## magnesite (magnesium carbonate)
SCAN results
formation energy: -2.26 eV/atom
lab value: formation enthalpy = -1095.8 kJ/mol (magnesite, 298.15 K)

## TaCl4 [C2/m]
r²SCAN+rVV10, corrected for spin-orbit coupling results
formation energy: -1.63 eV/atom
lab value: formation enthalpy = -705 kJ/mol (monoclinic, 298 K)

## wurtz-stannite GaCd2AgS4
r²SCANh results
formation energy: -0.76 eV/atom

## Ba2CoWO6 [Fm-3m]
r²SCAN+U results
formation energy: -2.63 eV/atom

## Fe2P-type dipalladium silicide
HSE06 results
formation energy: -0.83 eV/atom
lab value: formation enthalpy = -240.2 kJ/mol

## Nb2Mn4O9 [P-3c1]
PBE0 results
formation energy: -2.40 eV/atom

## Mn3O4 [I41/amd]
r²SCAN+D4 results
formation energy: -2.15 eV/atom
lab value: formation enthalpy = -1386.6 kJ/mol (298 K)

## gamma-CuBr [F-43m]
optB88-vdW results
formation energy: -0.27 eV/atom
lab value: formation enthalpy = -104.6 kJ/mol (298 K)

## monoclinic lanthanum orthoniobate
r²SCANh results
formation energy: -3.45 eV/atom

## Os2Sc [P63/mmc]
BEEF-vdW results
formation energy: -0.36 eV/atom

## fluorite-type cobalt disilicide
r2SCAN results
formation energy: -0.40 eV/atom
lab value: formation enthalpy = -102.93 kJ/mol

## defect chalcopyrite mercury gallium sulfide
r²SCAN+rVV10, corrected for spin-orbit coupling results
formation energy: -0.68 eV/atom

## ureyite (CrNaSi2O6)
vdW-DF3-opt2 results
formation energy: -2.62 eV/atom

## trinickel tellurate (Ni3TeO6) [R3]
PBE+D3 results
remark: D3 may have made this false
formation energy: -0.83 eV/atom
lab value: formation enthalpy = -1265 kJ/mol (powder, 298 K, transpiration vapour pressure)

## iron(II) orthosilicate (Fe2SiO4) [Pnma]
r²SCAN+D3 results
remark: D3 may have made this false
formation energy: -2.05 eV/atom
lab value: formation enthalpy = -1480 kJ/mol (orthorhombic)

## Os2CsO6 [Fd-3m]
r²SCAN+rVV10, corrected for spin-orbit coupling results
formation energy: -1.40 eV/atom